First-principles data

Crystal  Space group  System  Theory  Remark  Result  observed
V2MoFe  F-43m  -  mBEEF  doubtful  V/N 13.5 A^3/atom  -
V5Ir  Cmmm  -  TPSS  doubtful: it includes the strain energy of another functional's geometry  formation energy from the elements -0.36 eV per atom  -
In$_3$P$_2$As  Pmn2$_1$, no. 31  -  DFT-r2SCAN  without LO-TO splitting  top zone-centre optical mode 334 1/cm  -
NiWO4  P2/c  -  DFT-PBEsol  not the ground state  V/N 10.4 A^3/atom  volume = 10.65 Å³/atom (diffraction)
Sc$_2$InAl$_2$N$_5$  R$\bar{3}$m, no. 166  P = 4 GPa  PET-OMAD-S (machine-learned potential)  -  V/N 10.1 A^3/atom  -
K$_2$Na$_2$SeTe  P4mm, no. 99  -  DFT-HSE06  -  calculated energy gap 2.75 eV  -
TaW$_5$Nb$_2$  I4/mmm, no. 139  -  PET-OMat-S (machine-learned potential)  -  softest optical mode frequency at q = 0 (negative if unstable) 130.3 1/cm  -
Cs$_2$PtS$_2$  Immm, no. 71  -  DFT (LDA)  -  harmonic mean of the directional hole effective masses 0.900 m_0  -
scandium monotelluride  P6$_3$/mmc, no. 194  P = 1.5 GPa  HLE17  -  electronic density of states near the Fermi level (within about 0.2 eV) 0.764 states/eV per atom  -
Al$_5$N$_2$Sb$_3$  Imm2, no. 44  -  DFT-r2SCAN  doubtful: two programs disagree under PBEsol  a-axis length 3.772 Å; length of lattice vector b 19.20 Å; lattice constant c 5.426 Å; average distance from Sb to its 4 nearest neighbors 2.638 Å  -
AlGa$_2$N$_3$  Imm2, no. 44  -  DFT-PBEsol  -  bulk modulus 193 GPa  -
HgSbS$_3$  Cmc2$_1$, no. 36  -  r2SCAN+D3(BJ)  -  V/N 23.3 A^3/atom  -
manganese disilicide  Fm$\bar{3}$m, no. 225  -  MACE-MPA-0 (machine-learned potential)  without LO-TO splitting  top zone-centre optical mode 170 1/cm  -
VTiGe$_4$  C2/m, no. 12  -  DFT-r2SCAN  -  V/N 15.3 A^3/atom  -
MnHgCl$_2$  C2/m, no. 12  -  DFT-r2SCAN  -  maximum local spin moment 4.556 Bohr magnetons  -
HgAsP  Cm, no. 8  -  optB88-vdW  -  V/N 26.5 A^3/atom  -